PBE+D3(BJ) predicts that monoclinic CrMoO6 (No. 6) has a volume of 14.9 Å³ per atom.

r2SCAN+rVV10 gives ZrSnSSe3 (P3m1) (+2.4% biaxial strain in the (0001) plane) a volume of 26.2 Å³ per atom.

PBE+D3(BJ) predicts that monoclinic Bi2Sb2S3Te3 (No. 8) (biaxial ε_∥ = +1%, (010) plane) has a longest Sb bond length in the first coordination shell of 2.747 angstrom and a lattice strain Δd/d_0 of the (010) planes of -0.572 %.

PET-OMat-S (machine-learned potential) predicts that rutile TiO2 (P42/mnm) has a ΔE relative to P6222 of -15.02 meV per atom.

PBE gives monoclinic ReMoC2Se2 (No. 10) (remark: doubtful: it includes the strain energy of another functional's geometry) a heat of formation of 0.65 eV/atom.

PBE+U predicts that monoclinic CoLiGe2O6 (No. 15) has a maximum atom-resolved spin moment of 3.110 μ_B.

EAM (force field) predicts that hexagonal AgNi (No. 194) has an isotropic shear modulus μ (Hill approximation) of 33.45 GPa, an isotropic Young's modulus in the Voigt–Reuss–Hill (VRH) scheme of 91.89 GPa, a C11 of 177.6 GPa, a C12 of 112.1 GPa, a C13 of 85.96 GPa and a C33 of 170.9 GPa.

PET-OMat-S+D3(BJ) (machine-learned potential) gives rhombohedral LiSbS2 (No. 166) (ε_[11-20] = +2%, uniaxial) a strain-induced change in total energy of 1.840 meV per atom and a σ (uniaxial, tension positive) of 1.531 GPa.

LDA predicts that full-Heusler GaZrCo2 has a magnetization M of 0.06 μB per atom.

HSE06@PBE gives monoclinic Zr2HfO6 (No. 5) (ε_[001] = -2%, uniaxial) a calculated band-gap energy of 6.08 eV.

r2SCAN+D4 gives zinc-blende CdO (remark: doubtful: the gap is so narrow that the bands may be crossed or inverted) a calculated lowest direct bandgap of 0.040 eV. Experiment gives CdO (Fm-3m) a smallest direct gap of 2.28 eV.

MACE-MPA-0 (machine-learned potential) gives rock-salt CsI (+3% biaxial strain in (001), no Poisson relaxation) (remark: without LO-TO splitting) an ω_max(Γ) of 66 cm⁻¹. Experimentally, unstrained CsI (Pm-3m) has a highest zone-centre phonon of 63.71 cm⁻¹ (measured phonon dispersion).

PBE predicts that high-temperature clinoenstatite (MgSiO3) has a volume of 10.5 Å³ per atom. Measurements on MgSiO3 (Pbca) find a volume of 10.40 Å³/atom (diffraction).

PBE+D3(BJ) gives hexagonal Zn2Li (No. 191) a volume of 14.3 Å³ per atom.

SevenNet-l3i5+D3(BJ) (machine-learned potential) gives tetragonal In2PAs (No. 115) a lowest zone-centre optic mode frequency (negative when imaginary) of 59.59 cm⁻¹.

LAK predicts that monoclinic AlInN2 (No. 8) (ε_[010] = +2.4%, uniaxial) has an electron effective mass m* of 0.22 m_0.

PET-OMat-S (machine-learned potential) gives monoclinic GaAlIn2O6 (No. 8) (biaxial ε_∥ = +4.5%, (100) plane) a strain-induced change in total energy of 21.84 meV per atom and an avg. in-plane stress (+ = tension) of 6.614 GPa.

PET-OMat-S (machine-learned potential) predicts that α-Ga has a volume of 20.3 Å³ per atom. In the lab, Ga (Cmce) shows a volume of 19.47 Å³/atom (diffraction).

PBEsol gives rhombohedral Ge3Si3N8 (No. 166) an electron effective mass m* of 0.37 m_0.

PBE predicts that SnGe5N8 (Pm) (+2.4% biaxial strain in the (001) plane, other dimensions held) has a calculated band-gap energy of 1.21 eV.

PBEsol predicts that hexagonal Ag3Sb (No. 187) (biaxial ε_∥ = +2%, (0001) plane) has a lattice strain Δd/d_0 of the (0001) planes of -2.072 %.

MACE-MPA-0 (machine-learned potential) gives cubic Pb3Zn (No. 225) a volume of 28.9 Å³ per atom.

PBEsol predicts that a 2D sheet of HfSeTe (cell parameters taken from MoSeTe) has a mean NN distance of 2.665 angstrom, a thickness excluding van der Waals radii of 4.104 angstrom and an average of the 8 shortest interatomic distances from the Hf site of 2.865 angstrom.

PBEsol gives HgZn3S3Se (P3m1) (+1% uniaxial strain along [1-100]) an a-axis length of 3.934 angstrom, a c-axis lattice parameter of 12.94 angstrom, a mass density of 5.513 g cm⁻³, a mean NN distance of 2.365 angstrom, a shortest S nearest-neighbour distance of 2.312 angstrom and a longest S bond length in the first coordination shell of 2.514 angstrom.